* InKP2 [P212121, #19]: HSE06 hybrid DFT computed smallest direct gap 2.28 eV, computed E_g^SOC 1.74 eV, crystallographic density D_x 3.15 g/cm3, decomposition energy ΔE_d (compound minus competing phases) 9 meV atom⁻¹
* NNi2 [P42/mnm, #136]: r2SCAN meta-GGA heat of formation 0.22 eV/atom
* F3Nb10S16 [R3m, #160]: r2SCAN+rVV10 heat of formation -1.53 eV/atom
* La2NiO4 [P42/ncm]: r2SCAN meta-GGA max. atomic moment 1.52 μB, magnetic polarization J 0.00 T, E(lowest non-FM order) − E(FM) -185 meV per magnetic atom [measured: ordered moment = 1.7 μB (for Ni, roughly)]
* SeTa2 [C2/m, #12]: r2SCAN meta-GGA heat of formation -0.49 eV/atom
* BiNb15Sb10Ta3Te31 [P3m1, #156]: r2SCAN+rVV10 magnetic moment 0.00 μB per atom
* YHf2Ir2 [I4/mmm], (103) surface: r2SCAN meta-GGA surface formation energy 1.71 J/m2
* Ac2Cl5CuLa4O13W2 [P-1, #2], (100) facet: r2SCAN meta-GGA r²SCAN adsorption energy E_ads of molecularly adsorbed H2 -0.34 eV
* InNO4 [Aem2, #39]: rev-vdW-DF2 crystallographic density D_x 3.83 g/cm3, decomposition energy ΔE_d (compound minus competing phases) 28 meV atom⁻¹
* CoNiAlSi2 [P3m1]: r2SCAN meta-GGA computed bandgap energy 0.00 eV
* MgHgSi2P4 [I-4]: r2SCAN+rVV10 crystallographic density D_x 4.04 g/cm3, decomposition energy ΔE_d (compound minus competing phases) 1 meV atom⁻¹, E_coh per atom 3.62 eV/atom
* GeMn [P63/mmc, #194], (20-21) facet: r2SCAN meta-GGA work function 4.41 eV
* FeN2O6 [Pbca, #61]: r2SCAN+U+rVV10 crystallographic density D_x 2.84 g/cm3, decomposition energy ΔE_d (compound minus competing phases) 22 meV atom⁻¹
* Nb6O [P42/mnm, #136]: r2SCAN meta-GGA cell volume per atom 16.6 A^3/atom
* B37N35 [Cm, #8]: r2SCAN meta-GGA cell volume per atom 9.2 A^3/atom
* Bi2MnSe4 [C2/m, #12]: r2SCAN+rVV10 shear modulus μ 17 GPa, elastic modulus (E) 45 GPa
* Cs11Ge16KMg2 [P21, #4]: derived from HSE06, and from the study of doping limits (r2SCAN, against HSE06's band edges) energy span from the hole-doping limit to the electron-doping limit 0.69 eV
* NbVO5 [P4/n]: SCAN crystallographic density D_x 4.07 g/cm3
* SrGdScZrS6 [Pmc21]: a learned potential, on slabs that it relaxed and DFT didn't ⟨γ⟩_Wulff (MLIP-relaxed slabs, not DFT-relaxed) 0.68 J/m2, fractional contribution of the dominant facet family to the Wulff surface area, using MLFF-relaxed rather than DFT-relaxed slabs 30 %, flatness of the Wulff construction from slabs optimized with a machine-learned interatomic potential and not with DFT 1.3, elongation of the equilibrium crystal shape from slabs relaxed with a machine-learned potential rather than DFT 1.21, equilibrium morphology sphericity (slabs optimised by ML potential, not by DFT) 0.88
* O13Si3SrY4 [P63, #173]: r2SCAN meta-GGA hole self-trapping energy 1.10 eV, single-particle level of the hole polaron measured from the VBM 2.55 eV
* CaHgO14Ta3Tl3 [R-3m, #166]: r2SCAN+rVV10 bulk elastic modulus 161 GPa
* Mg5Te8Tl2 [I-4m2, #119]: r2SCAN+rVV10 heat of formation -0.69 eV/atom
* NiSe [Cmcm, #63]: r2SCAN meta-GGA magnetic moment 0.00 μB per atom
* Ge6Hf2Nb4Sb5Te [P4mm, #99]: r2SCAN meta-GGA decomposition energy ΔE_d (compound minus competing phases) 18 meV atom⁻¹, E_coh per atom 4.71 eV/atom
* AlCd2O6Pa [P21/c, #14]: DD-r2SCANH with spin-orbit coupling computed bandgap energy 4.38 eV
* pyrochlore Y2Ti2O7 [Fd-3m]: HSE06 hybrid DFT computed bandgap energy 4.55 eV
* AsLa3Se3 [R3c, #161], neutral Se vacancy (VSe), Se-rich: r2SCAN+rVV10 E_f 4.38 eV
* Mg3NiSbTe2 [R3m, #160]: r2SCAN+rVV10 computed bandgap energy 0.00 eV
* Cs2SnTeSe2 [C2/m]: r2SCAN meta-GGA cell volume per atom 43.5 A^3/atom
* Ca5Cd3O8 [R-3m]: r2SCAN+rVV10 cell volume per atom 13.3 A^3/atom
* Ba10O25V6 [P-6, #174]: r2SCAN meta-GGA heat of formation -3.10 eV/atom
* Br3Re [R-3m, #166]: r2SCAN+rVV10 heat of formation -0.44 eV/atom [measured: Br3Re (phase not stated): formation enthalpy = -167 kJ/mol (298 K)]